DFT results

Within SG4, hexagonal LaPt3Al2 [P6/mmm, no. 191] (+6.75% shear deformation between [0001] and [11-20]) (remark: without LO-TO splitting) is found to have a highest optical phonon frequency at Γ of 399 cm^-1. Within PET-OMat-S (machine-learned potential), trigonal BaMgPd2Zn2 [P-3m1, no. 164] (under biaxial strain of +1% in the (11-20) plane) (remark: without LO-TO splitting) is found to have a highest optical phonon frequency at Γ of 227 cm^-1. orthorhombic Al5P2As2Sb [Imm2, no. 44] was studied in DFT (PBEsol) (remark: without LO-TO splitting), where its highest optical phonon frequency at Γ equals 424 cm^-1. orthorhombic LaBiAl2O6 [Imm2, no. 44] was studied in SevenNet-0 (machine-learned potential) (remark: without LO-TO splitting), where its highest optical phonon frequency at Γ equals 721 cm^-1. TiMg [P4/nmm] was studied in PET-MAD-S 1.6 (machine-learned potential) (remark: without LO-TO splitting), where its highest optical phonon frequency at Γ equals 274 cm^-1. Within r2SCAN meta-GGA, monoclinic Li2CaI4 [C2/m, no. 12] (remark: without LO-TO splitting) is found to have a highest optical phonon frequency at Γ of 312 cm^-1. Ge3S3SeTe2 [P31m] (on the lattice of Hf3S3SeTe2) was studied in rVV10 (remark: without LO-TO splitting), where its highest optical phonon frequency at Γ equals 262 cm^-1. Within r2SCAN meta-GGA, tetragonal Ta4TiW5 [P4/mmm, no. 123] (remark: without LO-TO splitting) is found to have a highest optical phonon frequency at Γ of 274 cm^-1. rhombohedral Pb4SSe2Te [R3m, no. 160] was studied in GFN1-xTB (tight binding) (remark: without LO-TO splitting), where its highest optical phonon frequency at Γ equals 268 cm^-1. Within DFT (PBEsol), NbV2C2 [R-3m] (remark: without LO-TO splitting) is found to have a highest optical phonon frequency at Γ of 645 cm^-1. InGaTe2 [P3m1] (+1.2% biaxial strain in the (0001) plane) was studied in rVV10 (remark: without LO-TO splitting), where its highest optical phonon frequency at Γ equals 224 cm^-1. tetragonal CsCdAs [P4/nmm, no. 129] was studied in r2SCAN meta-GGA (remark: without LO-TO splitting), where its highest optical phonon frequency at Γ equals 168 cm^-1. trigonal TiPt2Se6 [P-3m1, no. 164] (8 GPa) was studied in r²SCAN+D3(BJ) (remark: without LO-TO splitting), where its highest optical phonon frequency at Γ equals 322 cm^-1. Within DFT (PBEsol), hexagonal CaCdOS [P6_3mc, no. 186] (remark: without LO-TO splitting) is found to have a highest optical phonon frequency at Γ of 541 cm^-1. tetragonal K2PdH2 [I4/mmm, no. 139] was studied in PET-OMat-S (machine-learned potential) (remark: without LO-TO splitting), where its highest optical phonon frequency at Γ equals 1637 cm^-1. Within AM05, trigonal Ca2SF2 [P-3m1, no. 164] (remark: without LO-TO splitting) is found to have a highest optical phonon frequency at Γ of 325 cm^-1. trigonal Hg4Zn2S3Se3 [P3m1, no. 156] (under biaxial strain of -0.75% in the (0001) plane) was studied in PET-OMAD-S (machine-learned potential) (remark: without LO-TO splitting), where its highest optical phonon frequency at Γ equals 315 cm^-1. Within HSE06 hybrid DFT, orthorhombic VB (vanadium monoboride) [Pnma, no. 62] (using the MnB cell parameters) (remark: without LO-TO splitting) is found to have a highest optical phonon frequency at Γ of 781 cm^-1. monoclinic Sc2Se3 (scandium(III) selenide) [P2_1/m, no. 11] was studied in DFT (PBEsol) (remark: without LO-TO splitting), where its highest optical phonon frequency at Γ equals 308 cm^-1. Within SevenNet-l3i5 (machine-learned potential), MgZnPbSnTe4 [P2/m] (remark: without LO-TO splitting) is found to have a highest optical phonon frequency at Γ of 168 cm^-1. Hf4Pt3NiGe4 [R3m] was studied in DFT (PBEsol) (remark: without LO-TO splitting), where its highest optical phonon frequency at Γ equals 261 cm^-1. Rh2IrSb [I4/mmm] (on the lattice of Rh2CoSb) was studied in r2SCAN meta-GGA (remark: without LO-TO splitting), where its highest optical phonon frequency at Γ equals 227 cm^-1. cinnabar-type cadmium telluride was studied in r2SCAN meta-GGA (remark: without LO-TO splitting), where its highest optical phonon frequency at Γ equals 160 cm^-1. When CdTe (F-43m) is measured, the highest zone-centre phonon is 141 cm⁻¹ (Raman scattering). cubic Cu3AsS4 [P-43m, no. 215] was studied in r2SCAN meta-GGA (remark: without LO-TO splitting), where its highest optical phonon frequency at Γ equals 325 cm^-1. Within GFN1-xTB (tight binding), rock-salt TiC [Fm-3m] (+1.5% uniaxial strain along [110]) (remark: without LO-TO splitting) is found to have a highest optical phonon frequency at Γ of 391 cm^-1. Y3Au2Ge [P4/mmm] was studied in DFT (PBEsol) (remark: without LO-TO splitting), where its highest optical phonon frequency at Γ equals 173 cm^-1. Within r2SCAN meta-GGA, ScCo2Sn [Fm-3m] (+3% biaxial strain in the (001) plane, other dimensions held) (remark: without LO-TO splitting) is found to have a highest optical phonon frequency at Γ of 253 cm^-1. Within DFT (PBEsol), monoclinic Si (silicon) [P2_1/m, no. 11] (remark: without LO-TO splitting) is found to have a highest optical phonon frequency at Γ of 543 cm^-1. Experiment gives Si (Fd-3m) a highest zone-centre phonon of 520 cm⁻¹ (Raman scattering). Within DFT (PBEsol), tetragonal RbKSe [P4/nmm, no. 129] (remark: without LO-TO splitting) is found to have a highest optical phonon frequency at Γ of 153 cm^-1. Within DFT (PBEsol), chalcopyrite zinc tin phosphide [I-42d, no. 122] (under biaxial strain of +2% in the (001) plane) (remark: without LO-TO splitting) is found to have a highest optical phonon frequency at Γ of 341 cm^-1. Within r2SCAN meta-GGA, rock-salt SrO [Fm-3m] (+2.4% biaxial strain in the (110) plane) (remark: without LO-TO splitting) is found to have a highest optical phonon frequency at Γ of 211 cm^-1. Measurements on unstrained SrO (Fm-3m) find a highest zone-centre phonon of 227 cm⁻¹ (infrared dielectric response). YMn2GeSi [I4mm] was studied in SevenNet-0 (machine-learned potential) (remark: without LO-TO splitting), where its highest optical phonon frequency at Γ equals 339 cm^-1.